DFT results

## cubic SZn, ε_[111] = -0.8%, uniaxial
PET-OMAD-S (machine-learned potential) results
volume: 19 Å³/atom
experimental value: unstrained SZn (F-43m): volume 20.51 Å³/atom (diffraction)

## AgAlS2 (P3m1), +0.75% uniaxial strain along [0001]
PBE results
volume: 19 Å³/atom
experimental value: unstrained AgAlS2 (P3m1): volume 18.14 Å³/atom (diffraction)

## Be₂MgP₂ (#164)
optB88-vdW results
volume: 14 Å³/atom

## beta-Sn (I41/amd)
r2SCAN results
volume: 28 Å³/atom
experimental value: volume 27.05 Å³/atom (diffraction)

## 2H graphite (C)
r2SCAN+rVV10 results
volume: 9 Å³/atom
experimental value: volume 8.82 Å³/atom (diffraction)

## Na2Te (Fm-3m), at 3 GPa
PET-OMAD-S (machine-learned potential) results
volume: 28 Å³/atom
experimental value: Na2Te (Fm-3m) at ambient pressure: volume 32.42 Å³/atom (diffraction)

## CTaW (#160)
PBEsol results
volume: 13 Å³/atom

## zinc-blende BeTe, ε_[111] = -1%, uniaxial
PW91 results
volume: 23 Å³/atom

## rutile MgF2 (P42/mnm)
LAK results
volume: 11 Å³/atom
experimental value: volume 10.73 Å³/atom (diffraction)

## B2 NiAl (Pm-3m)
EAM (force field) results
volume: 13 Å³/atom
experimental value: volume 11.96 Å³/atom (diffraction)

## Li₃Si (#221)
MACE-MPA-0 (machine-learned potential) results
volume: 15 Å³/atom

## InAlP2 (R-3m)
PBEsol results
volume: 18 Å³/atom

## WC-type NNb, ε_[11-20] = -1%, uniaxial
LDA results
volume: 10 Å³/atom
experimental value: unstrained NNb (P-6m2): volume 10.44 Å³/atom (diffraction)

## Al₂InN₃ (#119)
PET-OMat-S (machine-learned potential) results
volume: 12 Å³/atom

## antifluorite Na₂S, (001) biaxial strain, ε = +1%
LDA results
volume: 22 Å³/atom
experimental value: unstrained Na2S (Fm-3m): volume 23.39 Å³/atom (diffraction)

## cuprite Cu₂O, at a pressure of 16 GPa
PET-OMat-S+D3(BJ) (machine-learned potential) results
volume: 11 Å³/atom
experimental value: Cu2O (Pn-3m) at ambient pressure: volume 12.97 Å³/atom (diffraction)